* MoNS in No. 194: r2SCAN+rVV10 ΔEf -0.65 eV atom⁻¹
* TiRu₃O₈ in No. 14: r2SCAN meta-GGA ΔEf -1.69 eV atom⁻¹
* Sc₃MgRu₄ in No. 229: r2SCAN meta-GGA ΔEf -0.36 eV atom⁻¹
* ScBeB₂ in No. 164: r2SCAN meta-GGA ΔEf -0.30 eV atom⁻¹
* PbSnC₄N₂H₁₆I₆ in No. 1: optB86b-vdW ΔEf -0.33 eV atom⁻¹
* MgVSiO₄ in No. 74: r2SCAN+U ΔEf -2.86 eV atom⁻¹
* ZnSc₂Mo₃N₆ in No. 156: r2SCAN+rVV10 ΔEf -1.01 eV atom⁻¹
* BiSb in Imm2: r2SCAN+rVV10 ΔEf -0.01 eV atom⁻¹
* ReCoB in No. 62, spin-unpolarized: r2SCAN meta-GGA ΔEf -0.22 eV atom⁻¹
* Rb₂AgVSe₄ in No. 134: r2SCAN+rVV10 ΔEf -0.94 eV atom⁻¹
* Na₄ScAs in No. 129: r2SCAN meta-GGA ΔEf -0.51 eV atom⁻¹
* MgZrRhTl in No. 216: r2SCAN meta-GGA ΔEf -0.33 eV atom⁻¹
* Cu₂Ga₄Bi in No. 139: GGA-PBEsol ΔEf -0.03 eV atom⁻¹
* ZrNbBi₂ in No. 99: r2SCAN+D4 ΔEf -0.22 eV atom⁻¹
* Li₃Pt₄Ge in No. 65: r2SCAN meta-GGA ΔEf -0.65 eV atom⁻¹
* Cs₂K₂CuCdSnAs in No. 51: r2SCAN meta-GGA ΔEf -0.33 eV atom⁻¹
* GeS₂ in No. 137: r2SCAN+rVV10 ΔEf -0.37 eV atom⁻¹ [expt.: GeS2 (P21/c): formation enthalpy = -0.431 eV per atom (at 298 K, by fluorine bomb calorimetry)]
* YTe3 in Cmcm: r2SCAN+rVV10 ΔEf -1.08 eV atom⁻¹
* Fe2Co3 in I4/mmm: r2SCAN meta-GGA ΔEf -0.18 eV atom⁻¹
* Ta₂Si₂P₅ in No. 160: r2SCAN+rVV10 ΔEf -0.51 eV atom⁻¹
* InBi₉Sb₂ in No. 164: r2SCAN+rVV10 ΔEf 0.04 eV atom⁻¹
* K₂AgAuS₂ in No. 12: r2SCANh ΔEf -0.83 eV atom⁻¹
* TiNbV3Mo in R3m: GGA-PBEsol ΔEf -0.04 eV atom⁻¹
* LaAgO₃ in No. 167: r2SCAN meta-GGA ΔEf -1.88 eV atom⁻¹